Calculated properties

yttrium copper silicide YCu₂Si₂ (I4/mmm, No. 139)
functional: r²SCAN
V/N: 16 Å³/atom

BiSbIBr (C2/m, No. 12)
functional: r2SCAN+rVV10
formation energy: -0.4 eV atom⁻¹

CaYPo2 (R-3m)
functional: PBEsol
room-temperature resistivity: 57 μΩ cm

strontium gallium telluride SrGa₂Te₄ (I422, No. 97)
functional: r²SCAN
V/N: 34 Å³/atom
experiment: SrGa2Te4 (Cccm): volume = 32.54 Å³/atom (diffraction)

sodium tetrathiovanadate (I4̄3m, No. 217)
functional: r²SCAN
magnetic moment: 0.0 μ_B/atom

NbTeI (R3m, No. 160)
functional: r2SCAN+rVV10
V/N: 28 Å³/atom

potassium sodium indium oxide K₅Na₅In₂O₈ (Pmc2₁, No. 26), temperature: 300
functional: Boltzmann equation in PET-MAD, on a structure that the potential relaxed and DFT didn't
MLIP-BTE fraction of phonon thermal conductivity arising from intermode tunneling at room temperature: 60 %
proportion of heat-carrying phonon scattering due to 4-phonon interactions at room temperature (Peierls-Boltzmann equation, machine-learning force field): 16 %
phonon mean-free-path at a normalised accumulated thermal conductivity of 0.5 at room temperature (Peierls–Boltzmann equation, ML interatomic potential): 3.7 nm

Cd3TeO6 (P21/c)
functional: r²SCAN
V/N: 13 Å³/atom

scandium oxybromide (Pmmn, No. 59)
functional: r2SCAN, of the electrons alone, at long wavelengths
birefringence Δn: 0.214
refr. index: 1.955

intermetallic Zr₄Cu₃ (P6/mmm, No. 191)
functional: PBE
formation energy: -0.1 eV atom⁻¹

NiAs-type palladium antimonide
functional: r²SCAN
magnetic moment: 0.0 μ_B/atom

Bi(CN₂)F (Pmmm, No. 47)
functional: HSE06
theoretical bandgap: 1.9 eV